Calculated properties

Calculations on CoPdAgIn in Pmmm, No. 47 (under +3% shear between [001] and [010]) with AM05+SOC yield a density of states within about 0.2 eV of the Fermi level of 1.081 states/eV per atom, a largest spin moment on one atom of 1.380 μB and a largest orbital moment on one atom, in size of 0.144 μB.

With optB88-vdW, we obtain for rhombohedral graphite (C) (under +2.25% shear between [1-100] and [11-20]) a lowest optical phonon at the zone centre (negative if imaginary) of 842.6 cm⁻¹.

With PET-OMat-S (machine-learned potential), we obtain for Ca4La4IrRu in I4/mmm, No. 139 ((001)-plane biaxial strain: -1%) an energy relative to the unstrained cell of 2.045 meV/atom and a mean in-plane stress, positive in tension of -0.879 GPa.

With r2SCAN+SOC, we obtain for Cs2K3NaH4F2 in C2, No. 5 ((001)-plane biaxial strain: +0.5%) an energy relative to the unstrained cell of 0.110 meV/atom and a mean in-plane stress, positive in tension of 0.150 GPa.

Calculations on Sc4Sb3S in Cmmm, No. 65 (lattice parameters set to Sc4As3S values) with PBEsol yield a density of states within about 0.2 eV of the Fermi level of 0.328 states/eV per atom.

Calculations on Ti3NbCN3 in Pmm2, No. 25 with r2SCAN yield an electron-phonon coupling constant λ of 0.790 and an electrons' mean free path at 300 K of 3.363 nm.

With PBEsol, we obtain for Ta2Al3Co3 in C222, No. 21 a density of states within about 0.4 eV of the Fermi level of 0.947 states/eV per atom, a spin polarisation near the Fermi level of 3.30 %, a highest zone-centre vibration of the computed cell of 402.2 cm⁻¹ and a largest spin moment on one atom of 0.348 μB.

With HSE06, we obtain for MgNbSb in P4/nmm a volume of 21.3 Å³/atom.

Calculations on AgPt in P4/nmm with MACE-MPA-0 (machine-learned potential) yield a volume of 16.6 Å³/atom.

With BLYP, we obtain for YNi2Zn3 in P6/mmm, No. 191 an energy of formation of -0.50 eV/atom.

With PBEsol, we obtain for Y6TeS12 in R-3 a theoretical band gap of 0.00 eV.

With LDA, we obtain for SnFBr in C2/m, No. 12 (at a pressure of 2 GPa) (remark: without LO-TO splitting) a top optical phonon of 271 cm-1.

Calculations on Sc4C3 in I-43d, No. 220 with PBEsol yield a volume of 13.0 Å³/atom.

Calculations on Pb4SnS4Se in R-3m (+2% biaxial strain in the (0001) plane) with PBEsol (remark: without LO-TO splitting) yield a top optical phonon of 222 cm-1.

With HSE06, we obtain for HT-LiCoO2 (+2.4% [1-100] uniaxial strain) a theoretical band gap of 4.13 eV.

Calculations on RhCu4 in I4/mmm, No. 139 with PBEsol yield an energy of formation of 0.06 eV/atom.

Calculations on PdAs2 in C2/c, No. 15 with PBEsol+DMFT yield a largest lasting moment of a d shell in the paramagnet of 0.000 μB and a largest instantaneous moment of a d shell of 0.759 μB.

With r2SCAN, we obtain for Mo3TiC2Ge2 in P3m1, No. 156 a phonon-limited resistivity at 300 K of 42.3 μΩ cm.

Calculations on Pb4CdTe2Se3 in Cm, No. 8 with PBEsol (remark: doubtful: the cell and its end members may not have kept one structure) yield an energy of mixing from Pb4CdTe5 and Pb4CdSe5 in the I4/m structure of 17.43 meV/atom.

With LDA, we obtain for Ti6Zn2C in P-62m an energy of formation of -0.25 eV/atom.

With DD-RSH-CAM, we obtain for ThNF in R-3m, No. 166 a theoretical band gap of 4.22 eV. In the lab, it shows a band gap of 3.0 eV (approximate experimental value).

Calculations on WPt2Ni in Pmmm, No. 47 with HSE06 yield an energy of formation of -0.22 eV/atom.

With r2SCAN, we obtain for PdAuCoSn2 in P3m1, No. 156 a lowest optical phonon at the zone centre (negative if imaginary) of 75.24 cm⁻¹.

Calculations on MgMoN2 in P63/mmc (-0.8% uniaxial strain along [11-20]) with PBEsol (remark: without LO-TO splitting) yield a top optical phonon of 784 cm-1.